Computed values

Q: What does DFT (PBE) give for a neutral La vacancy in LaScH4 (R-3m) (24-atom cell)?
A: The mean outward relaxation of the nearest neighbours around the defect is 0.113 Å and the maximum host-atom displacement is 0.259 Å.

Task: estimate the r²SCAN+rVV10 result for a neutral cobalt-on-titanium antisite (Co_Ti) (site 1 of 2) in rhombohedral Ti2NiCoO6 (R3, rhombohedral) (40-site supercell, all Δμ = 0 relative to the elemental phases) (remark: not the ground state; doubtful: it includes the strain energy of another functional's geometry).
Answer: formation enthalpy 6.73 eV

Task: estimate the r²SCAN+rVV10 result for orthorhombic CrAlCdS4 (Imma, orthorhombic).
Answer: isotropic aggregate V_S 3.006 km/s and Debye temperature (elastic) 374.3 K

Task: estimate the DFT (PBE) result for a neutral Mo vacancy (site 2 of 2) in NbMoN2 (P3m1) (32-atom cell, from the pure elements).
Answer: formation enthalpy 0.76 eV

Task: estimate the MACE-MPA-0 (machine-learned potential) result for cubic Pt4Ti4Si3Ge (P-43m, cubic).
Answer: isotropic aggregate V_S 2.599 km/s and Debye temperature (elastic) 335.8 K

Q: What does revPBE give for the (111) surface of NaTl-type ZnLi (thickness t = 10.7 Å) (remark: doubtful: it includes the strain energy of another functional's geometry)?
A: The surface energy per unit area is 0.79 J/m².

Q: What does DFT-LDA give for a neutral missing molybdenum atom (V_Mo) in 2H-MoS2 (P6_3/mmc, hexagonal) (24-atom simulation cell, +1% equibiaxial strain parallel to (0001)) (remark: doubtful: the moment doesn't fit the electron count, so bands are partly filled on this k-mesh)?
A: The computed HOMO-LUMO gap is 0.000 eV.

Task: estimate the SevenNet-l3i5 (machine-learned potential) result for AlGa2Nb3N8 (Pm).
Answer: E_form -0.64 eV per atom

Task: estimate the DFT (PBEsol) result for a neutral C interstitial in LiMnAs (P4/nmm) (24-atom cell, from the pure elements).
Answer: formation enthalpy 1.83 eV

Task: estimate the r2SCAN meta-GGA result for hexagonal SnAgSc (P-62m, hexagonal).
Answer: electronic density of states near the Fermi level (within about 0.4 eV) 0.254 states/eV per atom

Task: estimate the DFT (PBE) result for rhombohedral Ga2AlInO6 (R3, rhombohedral) (remark: doubtful: it includes the strain energy of another functional's geometry).
Answer: E_form -1.96 eV per atom

Task: estimate the HSE06@PBE result for a (001)-cut slab of CaCl2 (roughly 10 Å in thickness, outermost Ca sites occupied by Sr).
Answer: computed E_g^dir 5.973 eV

Task: estimate the DFT (PBEsol) result for the (11-20) surface of trigonal WNbCN (P3m1, trigonal) (thickness t = 5.8 Å).
Answer: computed band gap E_g 0.00 eV

Q: What does DFT (PBE) give for the (0001) surface of Mo3TlTe3 (P63/m) (9.2 Å film)?
A: The valence band maximum below the vacuum level is 4.45 eV.

Q: What does DFT (PBE) give for orthorhombic VTaN2 (Amm2, orthorhombic)?
A: The average volume per atom is 9.9 Å^3/atom.

Q: What does DFT-LDA give for a neutral missing oxygen atom (V_O) (next to 3 Al and 1 Ga) in cubic Al4GaCuO8 (F-43m, cubic) (simulation box of 28 atoms)?
A: The electronic density of states near the Fermi level (within about 0.4 eV) is 0.052 states/eV per atom.

Q: What does vdW-DF-cx give for a neutral aluminum-on-indium antisite (Al_In) (site 1 of 2) in orthorhombic ordered In0.75Al0.25As (Pmm2, orthorhombic) (32-site supercell, all Δμ = 0 relative to the elemental phases) (remark: doubtful: it includes the strain energy of another functional's geometry)?
A: The formation enthalpy is -0.49 eV.

Task: estimate the PBE+D3(BJ) result for monoclinic PtHfSe4 (C2/m, monoclinic).
Answer: E_form -0.81 eV per atom

Q: What does r²SCAN+rVV10 give for an isolated sheet of rhombohedral GeIn2Te4 (R3m, rhombohedral) (layer count 2)?
A: The cleaving energy is 0.32 J/m².

Task: estimate the PET-OMat-S (machine-learned potential) result for tantalum-site vanadium in trigonal TaSiC2 (P3m1, trigonal) (site fraction 1/9).
Answer: energy of substitution -0.01 eV

Q: What does Tersoff (force field) give for the (11-20) surface of trigonal SiC (P3m1, trigonal) (thickness t = 9.3 Å)?
A: The surface energy per unit area is 2.33 J/m².
As measured, SiC (hexagonal, P63mc) has a mean surface energy of 3 J/m².

Q: What does rev-vdW-DF2 give for a sheet of CuSb4AlTe8 (C2/m) (1 layer)?
A: The EA is 3.49 eV.

Q: What does DFT (PBE) give for a neutral missing nitrogen atom (V_N) (next to 4 Al and 2 Sc) in monoclinic Al3InSc4N8 (C2/m, monoclinic) (48-site supercell, all Δμ = 0 relative to the elemental phases)?
A: The formation enthalpy is 3.34 eV.

Task: estimate the DFT (PBEsol) result for scotlandite (PbSO3).
Answer: a-axis length 4.480 Å, unit-cell parameter b 5.323 Å, c 6.309 Å, ρ_calc 6.590 g/cm^3, ⟨d_NN⟩ 1.750 Å and ∠(a, c) of the conventional cell 105.8 degrees
Experiment gives PbSO3 (P21/m) a = 4.505, b = 5.333, c = 6.405 Å (X-ray diffraction, on the paper's own axes) and a density of 6.4 g/cm³ (scotlandite, monoclinic, calculated from X-ray cell).